Y2O2BrI (space group P4mm, tetragonal), strained +4.5% in shear between [110] and [001]
functional: HSE06+D3
remark: without LO-TO splitting
ω_max(Γ): 537 1/cm

Sr2AgMg (space group Amm2, orthorhombic)
functional: DFT-PBEsol
remark: without LO-TO splitting
ω_max(Γ): 210 1/cm

BaNiO3 (space group P63mc, hexagonal), (0001) in-plane biaxial strain of +1%
functional: DFT-r2SCAN
remark: doubtful; without LO-TO splitting
ω_max(Γ): 645 1/cm

Na2LiTlI4 (space group Cmmm), +0.5% biaxial strain in the (010) plane
functional: DFT-PBEsol
remark: without LO-TO splitting
ω_max(Γ): 193 1/cm

MnNi5 (space group Cmmm, orthorhombic), strained +1.12% in shear between [100] and [010]
functional: MEAM (force field)
remark: without LO-TO splitting
ω_max(Γ): 317 1/cm

GeC (space group R3m, rhombohedral), lattice fixed to that of SiC
functional: DFT-PBEsol
remark: without LO-TO splitting
ω_max(Γ): 906 1/cm

WMoPt2 (space group P4/mmm)
functional: PET-OMAD-S (machine-learned potential)
remark: without LO-TO splitting
ω_max(Γ): 221 1/cm

hexagonal GeO2
functional: WC
remark: without LO-TO splitting
ω_max(Γ): 847 1/cm
experimental value: highest zone-centre phonon 960 cm⁻¹ (Raman)

In4Ga3Sb3As4 (space group R3m, rhombohedral)
functional: DFT-r2SCAN
remark: without LO-TO splitting
ω_max(Γ): 254 1/cm

ScSbO4 (space group I41/a, tetragonal)
functional: DFT-HSE06
remark: without LO-TO splitting
ω_max(Γ): 769 1/cm

TiWPtAl3 (space group Amm2)
functional: HISS
remark: without LO-TO splitting
ω_max(Γ): 387 1/cm

TaAu2Cu (space group P4mm, tetragonal)
functional: EAM (force field)
remark: without LO-TO splitting
ω_max(Γ): 207 1/cm

La10PN (space group P2/m, monoclinic)
functional: PET-OMAD-S (machine-learned potential)
remark: without LO-TO splitting
ω_max(Γ): 307 1/cm

Cd4SSe2Te (space group C2/m, monoclinic)
functional: DFT-r2SCAN
remark: without LO-TO splitting
ω_max(Γ): 197 1/cm

RbYSnBr6 (space group P312, trigonal), lattice fixed to that of RbScSnBr6
functional: DFT-r2SCAN
remark: without LO-TO splitting
ω_max(Γ): 202 1/cm

KCuS (space group Pnma)
functional: DFT-PBEsol
remark: without LO-TO splitting
ω_max(Γ): 429 1/cm

YAlO2S (space group P4mm)
functional: DFT (LDA)
remark: without LO-TO splitting
ω_max(Γ): 648 1/cm

SrSe (space group R3m, rhombohedral)
functional: DFT-r2SCAN
remark: without LO-TO splitting
ω_max(Γ): 176 1/cm

ordered AgCl0.75Br0.25 (space group I-42m, tetragonal)
functional: DFT-r2SCAN
remark: without LO-TO splitting
ω_max(Γ): 195 1/cm

ZrNiSi (space group Imma, orthorhombic)
functional: DFT-HSE06
remark: without LO-TO splitting
ω_max(Γ): 422 1/cm

In3N2P (space group P3m1, trigonal), uniaxial strain ∥ [11-20]: +2%
functional: DFT-r2SCAN
remark: without LO-TO splitting
ω_max(Γ): 547 1/cm

Rb5LiSOTe (space group P4mm, tetragonal)
functional: DFT-PBEsol
remark: without LO-TO splitting
ω_max(Γ): 761 1/cm

TiNb2Rh3 (space group P4/mmm)
functional: SevenNet-l3i5 (machine-learned potential)
remark: without LO-TO splitting
ω_max(Γ): 257 1/cm

In4N2PBi (space group P3m1, trigonal)
functional: PET-OMat-S (machine-learned potential)
remark: without LO-TO splitting
ω_max(Γ): 537 1/cm

ZrPd2Zn3 (space group P4mm, tetragonal), lattice fixed to that of TiPd2Zn3
functional: DFT-PBEsol
remark: without LO-TO splitting
ω_max(Γ): 236 1/cm

InSnP (space group F-43m, cubic)
functional: DFT-HSE06
remark: doubtful; without LO-TO splitting
ω_max(Γ): 92 1/cm

SmIrPt (space group Imma, orthorhombic)
functional: SevenNet-l3i5 (machine-learned potential)
remark: without LO-TO splitting
ω_max(Γ): 205 1/cm

HgZnSeS (space group Cc, monoclinic), uniaxial strain ∥ [010]: -2.4%
functional: DFT-HSE06
remark: without LO-TO splitting
ω_max(Γ): 302 1/cm

CrB-type ScSi, uniaxial strain ∥ [010]: -3%
functional: DFT (LDA)
remark: without LO-TO splitting
ω_max(Γ): 421 1/cm

In6BAs7 (space group R3m, rhombohedral)
functional: DFT-PBEsol
remark: without LO-TO splitting
ω_max(Γ): 605 1/cm

Sr3Bi2 (space group P-3m1, trigonal)
functional: DFT-HSE06
remark: without LO-TO splitting
ω_max(Γ): 120 1/cm

LaFe2P2 (space group I4/mmm), at 6 GPa
functional: DFT-PBEsol
remark: without LO-TO splitting
ω_max(Γ): 446 1/cm